Calculated properties

In experiments on bulk PbHfO3 (perovskite, Pbam), the band gap is 3.4 eV (optical measurement). At the HSE12s level, the PbHfO₃ (11-20) surface in R-3, rhombohedral (11.3 Å thin film) shows a calculated band gap Eg of 4.50 eV.
At the hybrid DFT (HSE06) level, the Zn₅S₂SeTe₂ (11-20) surface in R3m, rhombohedral (4.0 Å thin film) shows a calculated band gap Eg of 3.63 eV.
At the DFT (LDA) level, Sc₄SnBiN₂ in P-6m2, hexagonal shows a calculated band gap Eg of 0.00 eV.
According to r2SCAN50+SOC, Tl₂CdTiO₄ in I-4, tetragonal has a calculated band gap Eg of 5.31 eV.
According to MS-PBEl, the MoNiCu₂ (110) surface in P4mm, tetragonal (5.5 Å thin film) has a calculated band gap Eg of 0.00 eV.
At the HISS level, a sheet of SiSe in Cmc2₁, orthorhombic (1L) shows a calculated band gap Eg of 1.57 eV.
At the hybrid DFT (HSE06) level, a (11-20) film of IrB (roughly 14 angstroms thick) shows a calculated band gap Eg of 0.00 eV.
According to hybrid DFT (HSE06), Zn₃Cd₃B₂P₂O₁₄ in P1, triclinic has a calculated band gap Eg of 4.51 eV.
At the DFT (r2SCAN) level, the Ti₂NbSn (001) surface in Cmcm, orthorhombic (9.4 Å thin film) shows a calculated band gap Eg of 0.00 eV.
According to hybrid DFT (HSE06), a (11-20) film of Ti₂O₃ (thickness ~8 Å, S replacing the outermost O atoms) has a calculated band gap Eg of 0.00 eV.
At the DFT (r2SCAN) level, NiAg₂Zn₅ in I4/mmm, tetragonal shows a calculated band gap Eg of 0.00 eV.
According to hybrid DFT (HSE06), LiAg₂PSe₄ in I-42m, tetragonal has a calculated band gap Eg of 1.89 eV.
According to mTASK, GaAl4As2Sb3 in Cm has a calculated band gap Eg of 1.57 eV.
At the r2SCAN+rVV10 level, the Ni₃GeSi₂ (001) surface in P2₁/m, monoclinic (7.9 Å thin film) shows a calculated band gap Eg of 0.00 eV.
At the DFT-PBEsol level, MgYCo3Cu in R3m shows a calculated band gap Eg of 0.00 eV.
According to sX-LDA, the TlAlPo₂ (100) surface in I4/mcm, tetragonal (8.6 Å thin film) has a calculated band gap Eg of 0.83 eV.